At the derived from displacements and Berry phases for the dielectric response (r2SCAN+U) level, LiNi2H3P4O14 (space group Cc) shows a mean infrared-active phonon frequency of 311 cm-1.
According to r2SCAN+U, Mg5O2(AsO4)2 (space group P-1) (no spin) has a bulk elastic modulus of 70 GPa.
At the G₀W₀@r2SCAN level, orthorhombic Ni5Ge (space group Cmmm) (start: r²SCAN) shows a G₀W₀ majority-to-minority electron IMFP ratio λ↑/λ↓ at 2 eV of 2.6.
At the r2SCAN+rVV10 level, orthorhombic Mg2Ni2Sn (space group Immm) shows a bulk elastic modulus of 92 GPa.
At the r2SCAN+rVV10 level, orthorhombic La3Sb2S (space group Fddd) shows a shear modulus of 36 GPa and an E-modulus of 92 GPa.
According to HSE06, tetragonal MgCdGe2P4 (space group I-4) has a magnetic moment per atom of 0.00 μB per atom.
According to r2SCAN+rVV10, Ca6Bi3O (space group Cc) (remark: the magnetic order is undecided) has a maximum local magnetic moment of 0.05 Bohr magnetons, a magnetisation μ_0M of 0.03 T and a spin polarization ratio at the Fermi energy (absolute value) of 56 %.
According to r2SCAN, ZrNi4P2 (space group P42/mnm) has a smallest principal value of the phonon-limited resistivity tensor at 300 K of 36.87 uOhm cm.
At the r2SCAN, for the best-conducting or the mean polarisation level, tetragonal Rh5InAl4 (space group P4/mmm) (remark: above a zero of ε1 at 2.06 eV that is too damped to count) shows a lowest plasmon energy ħω_p (highest-conductivity or averaged polarization) of 19.34 eV.
At the HSE06 level, orthorhombic Er2AlS (space group Cmcm) (remark: 4f moments left out) shows a magnetic moment per atom of 0.00 μB per atom.
According to G₀W₀@r2SCAN, tetragonal Ca2BeN2 (space group I4/mmm) has an electron energy at the onset of rapid impact ionization from G0W0 of 6.73 eV, a calculated E_g (G0W0, as used in the ionization rates) of 2.41 eV, a G0W0 onset energy for rapid impact ionization by hot holes of 13.0 eV and a G0W0 electron lifetime at 15 eV above the CBM of 0.58 fs.
According to r2SCAN, Bi2TeO6 (space group Cmce) has a calculated density of 8.81 g/cm3, an E_compound − E_competing phases of 8 meV per atom and a cohesive energy of 3.91 eV per atom.
Experimentally, NdSe (Fm-3m) has a resistivity of 60 μΩ cm (NaCl type). At the r2SCAN level, rocksalt neodymium monoselenide (space group Fm-3m) shows a room-temperature resistivity of 30.7 uOhm cm.
According to r2SCAN+rVV10, InSiS3 (space group P-31m) has a calculated density of 3.64 g/cm3, an E_compound − E_competing phases of -1 meV per atom and a cohesive energy of 4.06 eV per atom.
At the r2SCAN level, Ti4SiC2 (space group Cmcm) shows a bulk elastic modulus of 189 GPa.
According to r2SCAN, a (001)-oriented monoclinic Tl5As surface (space group C2/m) has a surface energy γ of 0.23 J/m^2.
At the r2SCAN level, tetragonal Sc3S4 (space group I4/mmm) shows a calculated density of 3.17 g/cm3, an E_compound − E_competing phases of 49 meV per atom, a cohesive energy of 5.58 eV per atom and a total density of states (TDOS) at E_F of 0.26 per eV per atom.
At the r2SCAN+rVV10 level, Cu2TeS2 (space group C2/m) shows a calculated density of 5.88 g/cm3, an E_compound − E_competing phases of 234 meV per atom, a cohesive energy of 3.38 eV per atom and a total density of states (TDOS) at E_F of 0.23 per eV per atom.
At the r2SCAN level, a (001)-oriented orthorhombic TaNb12In3 surface (space group Pmmm) shows a surface energy γ of 2.11 J/m^2.
According to r2SCAN+rVV10 with the gap of HSE06, with independent particles, cubic Zn4SeS3 (space group P-43m) has a largest principal static electronic refractive index n(0) of 2.33 and a Wemple–DiDomenico oscillator energy of 6.9 eV.
At the r2SCAN+rVV10 level, monoclinic K3Cu8Te2S4 (space group C2/m) shows a volume per atom of 19.3 Å³ per atom.
According to r2SCAN+rVV10, monoclinic BaGdCl5 (space group C2/c) has a calculated density of 4.37 g/cm3, an E_compound − E_competing phases of -6 meV per atom and a cohesive energy of 4.72 eV per atom.
According to r2SCAN, cubic ZrW7 (space group Im-3m) has a magnetic moment per atom of 0.00 μB per atom.
At the Boltzmann equation in r2SCAN level, SrIn2O4 (space group Pnma) shows an off-diagonal fraction κ_OD/κ_L at 300 K (BTE, r2SCAN) of 6.04 %, a r2SCAN anisotropy ratio (max/min) of the lattice thermal conductivity κ_L at 300 K of 2.03, a minimum over directions of the r2SCAN lattice thermal conductivity (LTC) at 300 K of 5.18 W/(m K), a mode-averaged phonon linewidth normalized by frequency at 300 K with the r2SCAN meta-GGA of 2.0 % and a BTE-calculated mean phonon thermal conductivity κ_ph at 300 K using the r²SCAN functional of 7.11 W/(m K).
According to r2SCAN, K2Ti2O5 (space group C2/m) has a calculated band gap of 3.80 eV.
At the the Bethe-Salpeter equation for an X-ray absorption spectrum (on r2SCAN's bands) level, Bi6TeO12 (space group R-3) (remark: at one of O's 2 sites) shows a BSE-calculated cross-section σ at the first peak of the oxygen K-edge NEXAFS spectrum of 1.58 Mb.
According to a learned potential, harmonic, on a structure that the potential relaxed and DFT didn't, monoclinic RbIn2As2 (space group C2/m) has a lowest Γ-point optical phonon frequency from a machine-learned potential (negative if imaginary) of 65 cm-1, a ML-potential frequency of the top Gamma-point phonon excluding the LO shift of 182 cm-1, a minimum phonon frequency over cell-doubling q-points with a machine-learned interatomic potential (negative values denote imaginary frequencies) of 31 cm-1 and a phonon ω_max (MLIP) of 183 cm-1.
According to r2SCAN, tetragonal Sc5ZrCo4 (space group P4/mmm) has a calculated density of 5.11 g/cm3, an E_compound − E_competing phases of -6 meV per atom, a cohesive energy of 4.74 eV per atom and a total density of states (TDOS) at E_F of 0.44 per eV per atom.
According to r2SCAN+U, LaBi4Fe5O15 (space group P1) has a shear modulus of 55 GPa and an E-modulus of 144 GPa.
Experimentally, MnV2TeO7 (P-1) has a volume of 13.02 Å³/atom (295 K, diffraction). According to r2SCAN, MnV2TeO7 (space group P-1) has a volume per atom of 13.0 Å³ per atom.
At the r2SCAN level, a (321)-oriented cubic Ca3Ir4Ge4 surface (space group I-43m) shows a surface energy γ of 1.38 J/m^2.
At the r2SCAN level, orthorhombic RbAlF4 (rubidium tetrafluoroaluminate) (space group Pmmn) shows a calculated density of 3.82 g/cm3, an E_compound − E_competing phases of -20 meV per atom and a cohesive energy of 4.96 eV per atom.